Simulation summary

| compound | space group | system | method | remark | result | measured |
|---|---|---|---|---|---|---|
| BiGa$_2$Se$_4$ | P4/nnc | - | r²SCAN+rVV10 | - | shear modulus 21 GPa; Young's modulus 49 GPa | - |
| Ga$_2$GeS | I-42d | - | evGW0 | - | calculated band gap 1.60 eV | - |
| Cu3In3O8 | P21/c | (100) surface | r2SCAN meta-GGA | may be polar | surface energy 1.24 J/m² | - |
| Hg3ZnTe4 | I-42m | - | HSEsol | - | calculated band gap 0.43 eV | - |
| Tm$_3$Mg$_2$Al | Cmmm | - | r2SCAN meta-GGA | - | volume 24.7 Å³ per atom | - |
| CuIn$_3$As$_2$Se$_2$ | P-4m2 | Cl interstitial defect | a hydrogen-like model (on r²SCAN+rVV10's band mass) | a hydrogen-like estimate | defect's deepest level, from the nearer band edge 0.14 eV | - |
| ZrTi$_2$Ge | P4$_2$/n | (210) surface | r²SCAN+rVV10 | - | surface energy 2.00 J/m² | - |
| Rh$_2$CdGe | P4/mmm | - | r2SCAN meta-GGA | - | shear modulus 64 GPa; Young's modulus 171 GPa | - |
| CoAl$_7$Si$_8$O$_{28}$ | P1 | - | r2SCAN meta-GGA | - | bulk modulus 142 GPa | - |
| Y4CS3 | Cmmm | - | r²SCAN+rVV10 | - | net magnetic moment 0.00 μB per atom | - |
| NaAg15Ga16Se24S8 | P1 | - | HSE06 hybrid DFT | - | net magnetic moment 0.00 μB per atom | - |
| ordered Hf$_{0.2}$Zr$_{0.8}$N | I4/m | neutral missing N atom, in the nitrogen-rich limit | r2SCAN meta-GGA | - | formation energy 3.45 eV | - |
| wurtzite zinc telluride | P6$_3$mc | - | r²SCAN+rVV10 | - | density 5.68 g/cm³; energy above competing phases 6 meV/atom; cohesive energy 2.60 eV/atom | ZnTe (ZnS type, F-43m): cohesive energy 109 kcal/mol (atomization enthalpy at 298 K, thermochemical cycle); ZnTe (zincblende, F-43m): density 5.72 g/cm³ (300 K) |
| HoPdSn | Pnma | (010) surface | r2SCAN meta-GGA | - | surface energy 1.21 J/m² | - |
| Hg$_3$BeTe$_4$ | I-42m | (102) surface, slab: large | the study of adsorption in HSE06+D4 (starting from r²SCAN+rVV10's structures) | - | adsorption energy of CO by HSE06+D4 -0.81 eV | - |
| cubic pyrochlore calcium pyrotantalate | - | element: O | r²SCAN, initial state alone | - | mean initial-state estimate of the O 1s binding energy 527.49 eV; range of the initial-state estimates of O 1s over the sites 2.59 eV | - |
| Cr8Hf7MoF48 | I4/mmm | - | r²SCAN+U | - | density 4.09 g/cm³; energy above competing phases 60 meV/atom; states at Fermi level 0.24 per eV per atom | - |
| Bi$_4$As$_2$Te$_3$ | P-3m1 | - | HSE06+D3 | - | net magnetic moment 0.00 μB per atom | - |
| niobium(III) oxide | C2/c | (31-1) surface | r2SCAN meta-GGA | - | surface energy 1.60 J/m² | - |
| Ruddlesden–Popper Ba$_3$Sn$_2$O$_7$ | - | - | HSE06 with spin-orbit coupling where it matters, at 300 K | - | density-of-states mass of the electrons in HSE06 0.38 mₑ | - |
| SiTeS | P2$_1$/c | - | DD-r²SCANH with spin-orbit coupling | - | calculated band gap 3.10 eV | - |
| PbBi$_4$Te$_7$ | P-3m1 | (10-13) surface | r²SCAN+rVV10 | - | surface energy 0.46 J/m² | - |
| TaFePd$_6$ | P4/mmm | - | r2SCAN meta-GGA | - | volume 14.8 Å³ per atom | - |
| Ti4N5 | I4/m | neutral N vacancy | r2SCAN meta-GGA | - | change of the net moment by a vacancy 0.00 μB | - |
| NbW | Cmmm | (113) surface | r²SCAN+rVV10 | - | surface energy 3.53 J/m² | - |
| Ag$_2$HgSiTe$_4$ | I-42m | - | G0W0 with spin-orbit coupling | - | calculated band gap 0.43 eV | - |
| AgBiS | Pnma | (101) surface | r2SCAN meta-GGA | - | ionization potential 4.01 eV | - |
| ordered AgGa$_{0.5}$Al$_{0.5}$O$_2$ | P-3m1 | - | r2SCAN meta-GGA | - | volume 11.5 Å³ per atom | - |
| Hf$_6$FeGa$_2$ | P-62m | (11-20) surface, non-spin-polarized | DFT (PBEsol) | - | surface energy 1.91 J/m² | - |
| InSb3Te6 | P21/m | - | r²SCAN+rVV10 | - | bulk modulus 25 GPa | - |
| copper indium telluride | I-42d | - | r²SCAN+rVV10 | - | volume 29.9 Å³ per atom | volume 29.33 Å³/atom (diffraction) |
| Ir$_4$Ge | Cmmm | - | r2SCAN meta-GGA | - | net magnetic moment 0.00 μB per atom | - |